Compound & Symmetry & Method & Remark & Result & measured \\
\hline
Ni7In2Si8O26 & P1 & r2SCAN+U & - & atomic volume 10 A^3/atom & - \\
NaBaTa$_{2}$O$_{6}$ & P4/mmm, No. 123 & r²SCAN & - & shear elastic modulus 104 GPa; modulus of elasticity 266 GPa & - \\
WBrCl$_{2}$ & C2/m, No. 12 & HSE & - & bandgap calculated with the HSE06 hybrid functional 3.13 eV & - \\
Mg2SnP2Te & P1 & r2SCANh & - & calculated band-gap energy 2.1 eV & - \\
MoTcN$_{10}$Cl$_{4}$ & Cm, No. 8 & r2SCAN+rVV10 & - & magnetic moment per atom 0.0 Bohr magnetons per atom & - \\
KPb$_{2}$BiO$_{6}$ & C2/m, No. 12 & r2SCAN+rVV10 & - & atomic volume 19 A^3/atom & - \\
SrNb$_{2}$O$_{6}$ & Pmm2, No. 25 & HSE & - & magnetic moment per atom 0.0 Bohr magnetons per atom & - \\
Cs2Ag2F9 & C2/m & r2SCAN+rVV10 & the magnetic order is undecided & magnetic moment per atom 0.1 Bohr magnetons per atom & - \\
PbRuO3 & Imma & r²SCAN & - & crystallographic density D$_{x}$ 9.57 g/cm^3; ΔE vs. competing phases 101 meV/atom; cohesive energy 4.66 eV/atom; total DOS at the Fermi energy 0.30 per eV per atom & - \\
LiFe$_{3}$Cr$_{2}$O$_{8}$ & Imm2, No. 44 & r2SCAN+U & - & highest magnetic moment on any atom 3.94 μ_B; μ$_{0M}$ 0.40 T; energy of the lowest non-ferromagnetic order relative to the ferromagnetic state -115 meV per magnetic atom & Li0.5Fe1.5CrO4 (alloy, spinel): saturation moment per atom = 0.12 μB (0 K) \\
orthorhombic SrZrO$_{3}$ & Pnma, No. 62 & GGA-PBE & - & crystallographic density D$_{x}$ 5.33 g/cm^3; ΔE vs. competing phases -34 meV/atom; cohesive energy 6.72 eV/atom & density = 5.48 g/cm³ \\
Li$_{2}$CdO$_{2}$ & Fdd2, No. 43 & r²SCAN & - & magnetic moment per atom 0.0 Bohr magnetons per atom & - \\
LiLuO$_{2}$ & I4$_{1}$/amd, No. 141 & r²SCAN & - & magnetic moment per atom 0.0 Bohr magnetons per atom & - \\
SbSCl7 & P-1 & r2SCAN+D4 & - & ΔH$_{f}$ -0.6 eV/atom & - \\
Tl$_{2}$Mn$_{3}$Br$_{8}$ & R$\bar{3}$m, No. 166 & r2SCAN+U+rVV10 & - & highest magnetic moment on any atom 4.56 μ_B; μ$_{0M}$ 0.00 T; energy of the lowest non-ferromagnetic order relative to the ferromagnetic state -1 meV per magnetic atom & - \\
CsPd$_{2}$AuSe$_{4}$ & Cmmm, No. 65 & r2SCAN+rVV10 & - & calculated band-gap energy 0.5 eV & - \\
2H-WSe2 & P63/mmc & r2SCAN+D4 & - & E$_{exf}$ per unit area 20.5 meV/Å^2; depth of the highest occupied state below the vacuum level in an isolated layer 5.32 eV; total magnetic moment per area of an isolated single layer 0 μB per nm²; calculated smallest direct bandgap minus fundamental bandgap of an isolated layer 0.00 eV; calculated band gap increase from bulk to freestanding monolayer 0.52 eV & - \\
PbCuO$_{2}$Br & Cmcm, No. 63 & r2SCANh & - & ΔH$_{f}$ -0.9 eV/atom & - \\
Cu$_{2}$Ni$_{3}$O$_{5}$ & C2/m, No. 12 & r²SCAN & - & calculated minimum direct band gap 0.93 eV & - \\
Ba3N & P63/mcm & r2SCAN+rVV10 & - & ΔH$_{f}$ -0.5 eV/atom & - \\
K$_{2}$CoMnS$_{4}$ & I$\bar{4}$, No. 82 & r²SCAN & - & crystallographic density D$_{x}$ 2.75 g/cm^3; cohesive energy 3.64 eV/atom; total DOS at the Fermi energy 0.209 per eV per atom & - \\
LaFeCoB$_{2}$ & I$\bar{4}$m2, No. 119 & r²SCAN & - & crystallographic density D$_{x}$ 6.83 g/cm^3; ΔE vs. competing phases 67 meV/atom; cohesive energy 5.47 eV/atom; total DOS at the Fermi energy 0.31 per eV per atom & - \\
vacancy-ordered double perovskite Cs$_{2}$WCl$_{6}$ & Fm$\bar{3}$m, No. 225 & GGA-PBE & - & atomic volume 33 A^3/atom & volume = 29.87 Å³/atom (293 K, diffraction) \\
CsBi2GaO5 & C2/m & r²SCAN & - & ΔH$_{f}$ -1.6 eV/atom & - \\
SrCaHf$_{2}$O$_{6}$ & I$\bar{4}$2m, No. 121 & r²SCAN & - & crystallographic density D$_{x}$ 7.26 g/cm^3; ΔE vs. competing phases 36 meV/atom; cohesive energy 6.98 eV/atom & - \\
YNi$_{5}$Ge$_{3}$ & Cmcm, No. 63 & r²SCAN & - & atomic volume 14 A^3/atom & - \\
KCuSe$_{4}$ & P2$_{1}$2$_{1}$2$_{1}$, No. 19 & r²SCAN & - & exothermicity of the O$_{2}$ uptake reaction 3.14 eV per molecule; first-step O$_{2}$ uptake by mass 3.0 % & - \\
tetragonal BiOCl & P4/nmm, No. 129 & r²SCAN & - & atomic volume 19 A^3/atom & volume = 18.49 Å³/atom (293 K, diffraction) \\
TiO$_{2}$ & C2/m, No. 12 & GGA-PBE & - & crystallographic density D$_{x}$ 3.45 g/cm^3; ΔE vs. competing phases 21 meV/atom; cohesive energy 6.88 eV/atom & TiO2 (phase not stated): cohesive energy = 1913 kJ/mol (atomisation enthalpy at 298 K); TiO2 (tetragonal): density = 4.24 g/cm³ (X-ray) \\
Pb$_{3}$ZrF$_{10}$ & Pnma, No. 62 & PBE0 & - & ΔH$_{f}$ -3.0 eV/atom & - \\
CoTeO$_{3}$ & Pnma, No. 62 & r2SCAN+U & - & calculated minimum direct band gap 2.84 eV & - \\
Rb$_{2}$ScGaF$_{6}$ & Fm$\bar{3}$m, No. 225 & HSE & - & calculated band-gap energy 5.5 eV & - \\